Calculated properties

| Crystal | Space group | Case | Theory | Remark | Result | experimental value |
|---|---|---|---|---|---|---|
| MnAu<sub>3</sub> | I4/mmm, tetragonal | - | BEEF-vdW | doubtful: it includes the strain energy of another functional's geometry | formation energy from the elements -0.03 eV per atom | - |
| TiRuPtAl | P4mm, tetragonal | - | HSE06 hybrid DFT | - | average DOS within approximately ±0.2 eV of the Fermi level 0.282 states/eV per atom; ⟨v<sub>F</sub>⟩ 4.737 10⁵ m/s | - |
| Bi<sub>4</sub>SeS | P-3m1, trigonal | substitutional iodine impurity at the selenium site, 1-in-6 replacement | r2SCAN meta-GGA | - | lattice constant a 4.236 Å; unit cell dimension c 24.64 Å; ⟨d⟩ from the doped site to its 3 NNs 3.340 Å; per-atom volume change ΔV/V<sub>0</sub> 3.667 % | - |
| (110)-oriented PtGaAl<sub>4</sub> surface | I4<sub>1</sub>/amd, tetragonal | thickness t = 10.5 Å | DFT (PBEsol) | - | surface energy γ 1.34 J/m2 | - |
| Hf3TaS2Se6 | P2/m | neutral Hf vacancy (next to 4 S and 2 Se), 36-atom cell | r2SCAN meta-GGA | doubtful: the cell, or its vacuum, may be too small for this result | average DOS within approximately ±0.4 eV of the Fermi level 0.179 states/eV per atom | - |
| BaGa<sub>3</sub> | P6<sub>3</sub>/mmc, hexagonal | - | PET-OMat-S (machine-learned potential) | without LO-TO splitting | highest Γ-point phonon frequency 190 cm-1 | - |
| (100)-oriented Sc<sub>2</sub>CoAl<sub>4</sub>Ge<sub>2</sub> surface | I4/mmm, tetragonal | thickness t = 6.0 Å | DFT (PBEsol) | - | surface energy γ 1.58 J/m2 | - |
| Zr<sub>3</sub>Mo<sub>3</sub>N<sub>4</sub> | R32, rhombohedral | substitutional titanium impurity at the zirconium site, 1-in-12 replacement | r2SCAN meta-GGA | - | energy of substitution -0.05 eV | - |
| Janus SnSSe | - | two-dimensional (2D) nanosheet, 5 ML | r2SCAN+D3(BJ) | - | calculated bandgap energy 0.51 eV | SnSSe (alloy, P-3m1): band gap = 1.59 eV (nanostructure, diffuse reflectance) |
| La<sub>6</sub>Rh<sub>10</sub>Pt<sub>2</sub>Ga<sub>3</sub>As<sub>9</sub> | C2, monoclinic | middle dopant–dopant configuration | PET-MAD-S 1.6 (machine-learned potential) | doubtful: the cells may differ in a second way, such as a distortion that only some of them made, so their differences needn't come from the stated change | pair interaction energy E<sub>int</sub> (negative values indicate attraction) -0.064 eV | - |
| Nb<sub>3</sub>WMo<sub>2</sub> | - | (001)-cut slab, approximately 14 Å thick, {110} in cubic notation, with tantalum replacing the outermost molybdenum | DFT (PBEsol) | - | mean nearest-neighbour distance 2.738 Å; vertical height h between the lowest and highest atoms 11.38 Å; distance from a substituent to the closest unsubstituted atom of the slab 2.794 Å | - |
| In<sub>3</sub>CuAl<sub>3</sub>Ge<sub>2</sub> | P-62m, hexagonal | - | r2SCAN meta-GGA | - | reflectance at 589 nm 79.70 %; index of refraction n for 589 nm light 2.794; optical constant k at λ = 589 nm 6.377; index of refraction n for 193 nm light 0.330; optical constant k at λ = 193 nm 2.233 | - |